{"compound": "tetragonal Cr4BC", "space_group": "#97", "method": "MACE-MPA-0 (machine-learned potential)", "atomic volume [Å³/atom]": 8.9}
{"compound": "orthorhombic Ga4InAlCu2La2", "space_group": "#25", "system": "constrained to the La2Au2AlInGa4 lattice", "method": "HSE06", "density of electronic states g(E) within roughly 0.2 eV on either side of the Fermi level [states/eV per atom]": 0.248}
{"compound": "tetragonal BiZn2Na2As", "space_group": "#115", "method": "SevenNet-l3i5 (machine-learned potential)", "remark": "doubtful: the cell is unstable against strain in DFT", "elastic constant C11 [GPa]": 29.73, "elastic constant C12 [GPa]": 27.06, "elastic constant C13 [GPa]": 19.30, "elastic constant C33 [GPa]": 47.12, "elastic constant C44 [GPa]": -8.62}
{"compound": "trigonal Pt4VSi5", "space_group": "#156", "system": "biaxial ε∥ = +0.8%, (0001) plane", "method": "SCAN+rVV10", "density of electronic states g(E) within roughly 0.2 eV on either side of the Fermi level [states/eV per atom]": 0.317, "E_strain [meV/atom]": 1.970, "mean in-plane stress (negative in compression) [GPa]": 2.729}
{"compound": "hexagonal PbAl2Mn", "space_group": "#194", "method": "PBEsol", "remark": "doubtful", "net spin moment [Bohr magnetons per atom]": 0.05}
{"compound": "rhombohedral RuY6O12", "space_group": "#148", "method": "MACE-MPA-0 (machine-learned potential)", "frequency of the lowest Γ-point optical mode (negative values denote imaginary frequencies) [cm-1]": 99.67}
{"compound": "cubic RhCa8", "space_group": "#225", "method": "r2SCAN", "remark": "doubtful", "density of electronic states g(E) within roughly 0.2 eV on either side of the Fermi level [states/eV per atom]": 0.740}
{"compound": "rhombohedral Pt", "space_group": "#166", "system": "biaxial ε∥ = +1%, (0001) plane", "method": "TM", "atomic volume [Å³/atom]": 15.2, "experiment": "unstrained Pt (Fm-3m): volume = 15.09 Å³/atom (diffraction)"}
{"compound": "triclinic V8O15", "space_group": "#2", "system": "uniaxial strain ε = +1.5% along [010]", "method": "r2SCAN", "longest V bond length in the first coordination shell [angstrom]": 2.147, "mean lateral strain ε_lat [%]": -0.359}
{"compound": "tetragonal YNbO4", "space_group": "I41/a", "system": "-2% biaxial strain in the (001) plane", "method": "PBEsol", "median optical transition energy E_med [eV]": 7.987, "E_strain [meV/atom]": 11.41, "mean in-plane stress (negative in compression) [GPa]": -7.447}
{"compound": "orthorhombic TiHf2GeO8", "space_group": "#65", "method": "PBEsol", "me* [mₑ]": 0.95}
{"compound": "3R-CuLaO2", "system": "biaxial ε∥ = +3%, (11-20) plane", "method": "PBEsol", "calculated direct band gap [eV]": 2.451}